First-principles data

GGA-PBE gives MoGeSi in I4mm (-2.4% (110) biaxial strain) (remark: doubtful) a density of states within about 0.2 eV of the Fermi level of 0.093 states/eV per atom. r²SCAN predicts that the tungsten molybdenum nitride WMoN2 in P63/mmc (+1.5% (0001) biaxial strain) (remark: doubtful) has an energy relative to the unstrained cell of 10.07 meV/atom. GLLB-SC predicts that cubic CsGeBr3 in Pm-3m has a calculated smallest direct gap of 1.191 eV. GGA-PBEsol gives a sheet of GaSe (+1.5% biaxial strain in its plane) a calculated band gap of 1.8 eV. GGA-PBE predicts that CoPtCu intermetallic in I4mm has a Drude plasma energy (along c) of 5.565 eV, a resistivity times mean free path, ρλ (mean over directions) of 7.569 10⁻¹⁶ Ω m², a resistivity times mean free path, ρλ (in the basal plane) of 6.779 10⁻¹⁶ Ω m² and a resistivity times mean free path, ρλ (along c) of 9.872 10⁻¹⁶ Ω m². MS2 gives cubic MnZrF6 in Fm-3m a net magnetic moment of 0.6 μB per atom. DFT-LDA gives the yttrium indium gallium nitride Y6InGaN8 in C2/m a density of 6.542 g/cm³, a mean distance to the nearest neighbour of 2.335 Å, a lattice constant a of 21.50 Å, a lattice constant b of 3.372 Å, a lattice constant c of 5.836 Å and a β of the conventional cell of 95.13 °. GGA-PBEsol predicts that CoCu intermetallic in R-3m has a volume of 11 Å³ per atom. GGA-PBEsol gives the barium lanthanum copper oxide Ba2LaCu3O7 in Pmmm (under 2.5 GPa) (remark: doubtful) a density of states within about 0.4 eV of the Fermi level of 0.345 states/eV per atom. DFT-LDA predicts that MnNbAs2 in P-3m1 (+2% biaxial strain in the (0001) plane, other dimensions held) has a net magnetic moment of 0.6 μB per atom. Stillinger-Weber (force field) predicts that the zinc mercury sulfide ZnHg4S5 in I-4m2 has a volume of 24 Å³ per atom. SevenNet-0 (machine-learned potential) gives WC-type TaC (under 3 GPa) a bulk modulus of 293 GPa. Experimentally, TaC (rock salt, Fm-3m) at ambient pressure has a bulk modulus of 283 GPa (single crystal, from measured single-crystal elastic constants). MACE-MPA-0 (machine-learned potential) gives ZrWO5 in C2 (C2 order) a shear modulus (Hill average) of 61.73 GPa, a Young's modulus (Hill average) of 165.3 GPa, a highest zone-centre vibration of the computed cell of 929.5 cm⁻¹ and an energy relative to the Amm2 order of -50.89 meV/atom. CHGNet 0.3.0 (machine-learned potential) predicts that Si2N2O in Cmc21 (+2% biaxial strain in the (100) plane) has an energy relative to the unstrained cell of 8.313 meV/atom and a mean in-plane stress, positive in tension of 5.312 GPa. revPBE gives SiSn in C2/c (+1% (001) biaxial strain) a calculated band gap of 0.2 eV. DFT-LDA predicts that 4H-Ag in P63/mmc (remark: doubtful: it includes the strain energy of another functional's geometry) has an energy relative to the bcc structure of -30.88 meV/atom. rev-vdW-DF2 gives the potassium lithium tantalum oxide KLiTa2O6 in R3 (+2.4% (0001) biaxial strain) a calculated band gap of 2.7 eV. GGA-PBEsol gives a sheet of NiFePBr (-1.6% uniaxial strain in its plane, at right angles to a shortest lattice vector) a lattice constant a of 3.485 Å, a lattice constant b of 3.650 Å, a mean distance to the nearest neighbour of 2.191 Å, a height between the outermost atoms of 2.807 Å, a shortest distance from Fe to its first shell of neighbours of 2.165 Å and a longest distance from Fe to its first shell of neighbours of 2.533 Å. GGA-PBEsol gives an ultrathin sheet of gallium telluride GaTe a mean electron effective mass of 0.27 electron masses. GGA-PBEsol predicts that FeCo5 intermetallic in Cm (+5.4% [001]/[010] shear strain) has a net magnetic moment of 1.7 μB per atom. GW (G0W0@PBEsol) predicts that the scandium aluminum nitride ScAlN2 in P4/mmm (-0.8% (110) biaxial strain) has a calculated smallest direct gap of 1.764 eV. DFT-LDA predicts that CdCl2-type NiCl2 in R-3m (at 4.5 GPa) has a net magnetic moment of 0.7 μB per atom. r²SCAN+D3(BJ) predicts that ZnCdB4H16 in Cmm2 has a volume of 8 Å³ per atom. GGA-PBEsol predicts that the lithium bismuth niobium oxide Li2BiNbO6 in R3 (+1% [0001] uniaxial strain) has a volume of 11 Å³ per atom. EAM (force field) predicts that Ni2Cu3 in C2/m (-1% uniaxial strain along [100]) has an energy relative to the unstrained cell of 0.849 meV/atom and a uniaxial stress, positive in tension of -2.378 GPa. GGA-PBEsol predicts that Ge2SnC3 in P3m1 has a volume of 14 Å³ per atom. r²SCAN gives the niobium tungsten molybdenum telluride NbWMo2Te8 in P-6m2 (remark: doubtful: it includes the strain energy of another functional's geometry) a formation energy of -0.3 eV per atom. PET-MAD-S 1.6 (machine-learned potential) gives an ultrathin sheet of tin zinc telluride SnZnTe2 a lowest optical phonon at the zone centre (negative if imaginary) of 26.63 cm⁻¹. WC gives HfZrO4 in P21/m (-1.5% biaxial strain in the (010) plane) (remark: doubtful: the differences between the cells may be largely numerical noise or rounding) a hole mass (harmonic mean over directions) of 1.171 m_e. GGA-PBEsol gives H2InFeS4 in Pm a density of states within about 0.4 eV of the Fermi level of 0.362 states/eV per atom. PET-OMAD-S+D3(BJ) (machine-learned potential) gives 2H delafossite CuGaO2 (+3% (0001) biaxial strain) a volume of 11 Å³ per atom. In experiments on unstrained CuGaO2 (R-3m), the volume is 11.32 Å³/atom (diffraction). PBE+U gives TlMnPO4 in P21/c a largest spin moment on one atom of 4.620 μB.